At the LDA level, CrAu₂ (space group #62) (remark: not the ground state) shows an electronic density of states near the Fermi level (within about 0.4 eV) of 0.959 states/eV per atom, a spin polarization around the Fermi energy of 45.80 % and a maximum local spin moment of 3.330 μB.
According to r2SCAN, Co3BSbO7 (space group Cm) has a total magnetic moment per atom of 0.00 μB/atom.
At the r2SCAN+D3(BJ) level, C4H5ClN2O4 (space group P21/c) (at 6 GPa) shows a cell volume per atom of 8.3 A^3/atom. Measurements on C4H5ClN2O4 (P21/c) at ambient pressure find a volume of 10.63 Å³/atom (294 K, diffraction).
At the HSE06 level, NbNi₄ (space group #166) (remark: doubtful: the cell isn't fully relaxed) shows a total magnetic moment per atom of 0.60 μB/atom.
At the PBEsol level, chalcopyrite AgAlS₂ shows an orientationally averaged effective hole mass (harmonic average) of 0.695 mₑ.
At the PBEsol level, CdB₂GeO₆ (space group #148) shows an electron band mass of 0.48 mₑ.
At the r2SCAN level, Hf₃Nb₂O₁₀ (space group #166) shows a volumetric mass density of 9.294 g/cm^3, a mean nearest-neighbor separation of 2.166 Å, a cell parameter a of 3.532 Å, a cell length c of 43.71 Å and an average distance from the Nb site to its 8 nearest neighbors of 2.164 Å.
At the LDA+SOC level, YGaI (space group #164) shows an electronic density of states near the Fermi level (within about 0.2 eV) of 0.246 states/eV per atom.
At the r2SCAN level, TiRuSi (space group #62) (remark: doubtful: the average over energy may be far from the value at the Fermi level itself, and can even change the other way) shows an electronic density of states near the Fermi level (within about 0.4 eV) of 0.441 states/eV per atom.
At the HSE06 level, Li₂NiBr₅ (space group #8) ((010) biaxial strain, ε = -1.6%) shows a theoretical E_g of 1.01 eV.
According to mBEEF, Mn2CrS6 (space group C2/m) (remark: doubtful: it includes the strain energy of another functional's geometry) has a heat of formation of -0.63 eV per atom.
According to PBEsol, In₂Al₃As₃Sb₂ (space group #44) has an orientationally averaged effective hole mass (harmonic average) of 0.101 mₑ, a G_VRH of 28.91 GPa, a Young's modulus (Voigt–Reuss–Hill average) of 74.33 GPa, a Poisson's ratio (Hill) of 0.285 and a Vickers hardness (empirical model) of 4.366 GPa.
At the HSE12s level, Hf₄TiMo (space group #38) (under an applied pressure of 8 GPa) shows a theoretical E_g of 0.00 eV.
According to HSE06, ScYAsSb (space group R3m) has a B_0 of 76 GPa.
At the rev-vdW-DF2 level, SbS₂ (space group #12) ((001) biaxial strain, ε = -3%) shows a cell volume per atom of 23.0 A^3/atom.
At the PBEsol level, A15 Zr₃Au ((111) biaxial strain, ε_∥ = +3%, ε_⊥ = 0) shows an electronic density of states near the Fermi level (within about 0.2 eV) of 1.118 states/eV per atom and an avg. in-plane stress (+ = tension) of 7.355 GPa.